[PET-MAD (a learned potential that was trained on r²SCAN), at its own relaxed structure and not DFT's] arsenic triiodide (AsI3) in R-3, #148: average volume per atom = 42.0 Å3/atom [experiment: volume = 40.19 Å³/atom (diffraction)]
[BLYP] antifluorite potassium sulfide: average volume per atom = 36.1 Å3/atom [experiment: volume = 33.65 Å³/atom (diffraction)]